{"compound": "zincblende beryllium sulphide", "space_group": "F-43m, cubic", "method": "r2SCAN+D3(BJ)", "cell volume per atom [Å^3/atom]": 14.3}
{"compound": "InCu2ScO4", "space_group": "P-3m1, trigonal", "method": "PET-OMat-S (machine-learned potential)", "cell volume per atom [Å^3/atom]": 13.6}
{"compound": "Lu4Ti2MgZnN2", "space_group": "I4/mmm", "method": "r2SCAN+rVV10", "cell volume per atom [Å^3/atom]": 17.9}
{"compound": "AuPt", "space_group": "P4/mmm, tetragonal", "system": "3/3 superlattice", "method": "PBEsol", "cell volume per atom [Å^3/atom]": 16.0}
{"compound": "Ti3Rh", "space_group": "Fm-3m", "method": "r2SCAN", "remark": "not the ground state; doubtful: the cells may be in different spin or electronic states, so their differences needn't come from the stated change", "cell volume per atom [Å^3/atom]": 15.7}
{"compound": "Cd3SSe2", "space_group": "Cm, monoclinic", "method": "HISS", "cell volume per atom [Å^3/atom]": 27.3}
{"compound": "SnTiSSe3", "space_group": "Cm, monoclinic", "method": "r2SCAN+D3(BJ)", "remark": "doubtful", "cell volume per atom [Å^3/atom]": 23.5}
{"compound": "GeSiC2", "space_group": "P-6m2", "system": "-0.5% uniaxial strain along [11-20]", "method": "rev-vdW-DF2", "cell volume per atom [Å^3/atom]": 15.0}
{"compound": "Mo2CrTa3", "space_group": "P4/mmm, tetragonal", "method": "LDA", "cell volume per atom [Å^3/atom]": 15.4}
{"compound": "NiCuBa2Ge6", "space_group": "Amm2, orthorhombic", "method": "MACE-MPA-0 (machine-learned potential)", "cell volume per atom [Å^3/atom]": 21.5}
{"compound": "Heusler TiNi2Ga", "space_group": "Fm-3m", "expt.": "volume = 12.71 Å³/atom (diffraction)", "method": "PET-OMAD-S (machine-learned potential)", "cell volume per atom [Å^3/atom]": 12.3}
{"compound": "InB3As4", "space_group": "R3m, rhombohedral", "system": "10 GPa", "method": "LDA", "cell volume per atom [Å^3/atom]": 14.7}
{"compound": "ordered GaTe0.75Se0.25", "space_group": "P3m1, trigonal", "system": "1.5 GPa", "method": "rVV10", "cell volume per atom [Å^3/atom]": 28.8}
{"compound": "ZrC2", "space_group": "P6/mmm", "method": "rSCAN", "cell volume per atom [Å^3/atom]": 9.8}
{"compound": "GaAl2PAs2", "space_group": "P3m1", "system": "+2.4% biaxial strain in the (0001) plane", "method": "r2SCAN", "cell volume per atom [Å^3/atom]": 22.8}
{"compound": "NbCaNO2", "space_group": "I4cm, tetragonal", "method": "HSE06", "cell volume per atom [Å^3/atom]": 12.4}